Computed values

In experiments on Fe2CoGa (Fm-3m), the volume is 11.99 Å³/atom (diffraction).
Task: estimate the rev-vdW-DF2 result for inverse Heusler Fe2CoGa.
Answer: V/N 11 A^3/atom

Q: What does PBE0 give for ZnTa2O6 [P42/mnm]?
A: The heat of formation is -2.7 eV per atom.

When ZnAs2 (P21/c) is measured, the volume is 23.29 Å³/atom (diffraction).
Q: What does r²SCAN-L give for monoclinic zinc diarsenide?
A: The V/N is 24 A^3/atom.

In the lab, Li2SiO3 (Cmc21) shows a formation enthalpy of -1649.5 kJ/mol (single crystal, 298.15 K).
Task: estimate the revPBE+D3 result for lithium metasilicate (Li2SiO3) [#36].
Answer: heat of formation -2.6 eV per atom

In the lab, CoAs3 (Im-3) shows a volume of 17.20 Å³/atom (diffraction).
Task: estimate the optB86b-vdW result for skutterudite cobalt triarsenide [#204].
Answer: V/N 17 A^3/atom

In experiments on CsYZnSe3 (Cmcm), a = 4.141, b = 15.815, c = 10.928 Å (153 K, diffraction, on the paper's own axes).
Q: What does HSE06 hybrid DFT give for CsYZnSe3 (cesium yttrium zinc selenide) [#63]?
A: The length of lattice vector a is 4.169 Å, the unit cell dimension b is 16.162 Å and the lattice parameter c is 10.996 Å.

Experimentally, Co3Sn2S2 (R-3m) has an ordered moment of 0.3 μB (rhombohedral shandite, for Co, earlier transport measurements as cited).
Task: estimate the rVV10 result for shandite Co3Sn2S2.
Answer: Co spin magnetic moment m_s 0.36 μ_B

Task: estimate the SCAN result for Mn2SiO4 [Pnma] (remark: in its own antiferromagnetic order).
Answer: net spin moment 0.0 Bohr magnetons per atom

Task: estimate the rVV10 result for the Cr-Ir compound Cr3Ir [#223] (remark: in its own antiferromagnetic order).
Answer: net spin moment 0.0 Bohr magnetons per atom

As measured, Pb2V2O5(SeO3)2 (P-1) has a volume of 14.04 Å³/atom (293 K, diffraction).
Q: What does r²SCANh give for Pb2V2O5(SeO3)2 [#2]?
A: The V/N is 14 A^3/atom.

In experiments on Bi4Si3O12 (I-43d), the refractive index is 2.05 (eulytine, at 589 nm).
Task: estimate the DFT (PBE) result for Bi4Si3O12 [I-43d] (remark: of the electrons alone, at long wavelengths).
Answer: RI 2.05 and birefringence δ 0.000

Q: What does BLYP give for alpha-MnS [Fm-3m] (remark: in its own antiferromagnetic order)?
A: The net spin moment is 0.0 Bohr magnetons per atom.

In experiments on SrF2 (Fm-3m), the volume is 15.54 Å³/atom (diffraction).
Q: What does r2SCAN meta-GGA give for cubic strontium fluoride [#225]?
A: The V/N is 16 A^3/atom.

In the lab, FeTiO3 (R-3) shows a formation enthalpy of -1239 kJ/mol (ilmenite, 298 K).
Task: estimate the DFT (PBEsol) result for ilmenite iron(II) titanate [#148].
Answer: heat of formation -2.3 eV per atom

Q: What does r2SCAN meta-GGA give for Pb4Ga4GeS12 [P-421c]?
A: The heat of formation is -0.7 eV per atom.

Q: What does revPBE give for brownmillerite Sr2Co2O5 [#46]?
A: The net spin moment is 0.1 Bohr magnetons per atom.